Simulation summary

InGaPAs (space group R3m), +1.5% uniaxial strain along [11-20] / MACE-MPA-0 (machine-learned potential) / average volume per atom 25.4 Å3/atom
2H-WTe$_{2}$ / GLLB-SC / calculated band gap E$_{g}$ 1.19 eV; vs observed: WTe2 (1T' monolayer, Pmn21): band gap = 0.06 eV (monolayer, film, doped, ARPES)
zincblende SiGe (space group F$\bar{4}$3m), -1.6% (001) biaxial strain / PBEsol / lowest zone-centre optic mode frequency (negative when imaginary) 413.0 cm⁻¹ / one-third of the trace of the high-frequency dielectric tensor 14.78
Fe$_{2}$CoMn (space group R3m), -0.5% (0001) biaxial strain / PBEsol (remark: doubtful) / net magnetization 0.90 μB per atom
Ba$_{6}$ZrSnO$_{2}$ (space group P4/mmm), uniaxially strained by +1% along [001] / PBEsol / density of states within about 0.2 eV of the Fermi energy 1.180 states/eV per atom
cubic perovskite BaMoO$_{3}$, +1% (110) biaxial strain / PBEsol / ρ 7.159 g/cm³ / average nearest-neighbor distance ⟨d$_{NN}$⟩ 2.171 angstrom / shortest Mo–neighbor distance in the first coordination shell 2.007 angstrom / distance from molybdenum to the furthest atom in its first coordination sphere 2.026 angstrom / (110) out-of-plane strain -0.898 %; vs observed: unstrained BaMoO3 (perovskite type, Pm-3m): density = 7.079 g/cm³ (X-ray cell volume)
GaAlO$_{3}$ (space group Pm$\bar{3}$m) / PBEsol (remark: doubtful: it includes the strain energy of another functional's geometry) / heat of formation -1.71 eV per atom
TiSi2O6 (space group C222), P2 order with 67% unlike pairs / PBE+U / energy relative to the C222 ordering with 67% unlike pairs 3.861 meV/atom
HfZr2VN4 (space group Pmm2), +2.4% uniaxial strain along [010], other dimensions held / PET-OMat-S (machine-learned potential) / energy difference ΔE with respect to the unstrained lattice 9.356 meV/atom / applied uniaxial stress (σ > 0 for tension) 10.57 GPa
B1 AlN / r2SCAN / Poisson's ratio (Voigt–Reuss–Hill average) 0.161 / longitudinal wave velocity of the polycrystalline aggregate 12.06 km/s / transverse wave speed c$_{T}$ in a polycrystalline solid 7.661 km/s / Debye temperature derived from elastic moduli 1244 K; vs observed: AlN (P63mc): Poisson's ratio = 0.24 (ceramic, substrate material), transverse speed of sound = 6.27 km/s (ceramic, density 3.23 g/cm3), Debye temperature = 1150 K (298 K); AlN (wurtzite, P63mc): longitudinal speed of sound = 10127 m/s
MnFe$_{2}$Pt (space group Pmm2), +2% (100) biaxial strain / PBE / average volume per atom 13.5 Å3/atom
MoWO5 (space group Cmcm) / PET-OMAD-S (machine-learned potential) / K$_{0}$ 147 GPa
Bi$_{3}$SbSe$_{6}$, free-standing 2D crystal / r2SCAN / calculated minimum direct band gap 1.334 eV
δ-Ni2Al3 (space group P-3m1) / PET-OMAD-S (machine-learned potential) / average volume per atom 13.5 Å3/atom
BaO$_{2}$ (space group Cmcm) / PBEsol / ε(0) 7.7; vs observed: BaO2 (C11, I4/mmm): static permittivity = 10.7 (at 2 MHz)
Bi$_{2}$FeAlS$_{6}$ (space group R3) / HSE06 / net magnetization 0.50 μB per atom
Cd$_{3}$Zn$_{2}$S$_{3}$Se$_{2}$ (space group R3m), -4.5% [1$\bar{1}$00] uniaxial strain, lateral dimensions fixed / LDA / electron band mass 0.11 m_e
Sb$_{2}$RuFeO$_{6}$ (space group R3) / r2SCAN / heat of formation -1.24 eV per atom
ZnSiN$_{2}$ (space group P3m1) / LDA / lowest zone-centre optic mode frequency (negative when imaginary) 169.6 cm⁻¹
Li$_{8}$HfO$_{6}$ (space group R$\bar{3}$), at a pressure of 2.5 GPa / PBEsol / hole effective mass (harmonic mean over directions) 1.265 m_e
Ca$_{2}$TiNbSe$_{6}$ (space group P$\bar{3}$m1) / PET-OMAD-S (machine-learned potential) / heat of formation -1.16 eV per atom
NaCl-type InP / RPBE (remark: without LO-TO splitting) / highest-frequency Γ mode without LO–TO splitting 139 cm⁻¹; vs observed: InP (zincblende, F-43m): highest zone-centre phonon = 308.2 cm⁻¹ (4.2 K, quoted from earlier work)
AuBiH4 (space group Cmmm), at 4 GPa / LDA (VWN) / density of states within about 0.2 eV of the Fermi energy 0.222 states/eV per atom
2H-SiC, +1.5% (0001) biaxial strain / Vashishta (force field) (remark: without LO-TO splitting) / highest-frequency Γ mode without LO–TO splitting 993 cm⁻¹; vs observed: unstrained SiC (3-layer polytype, F-43m): highest zone-centre phonon = 795 cm⁻¹ (Raman)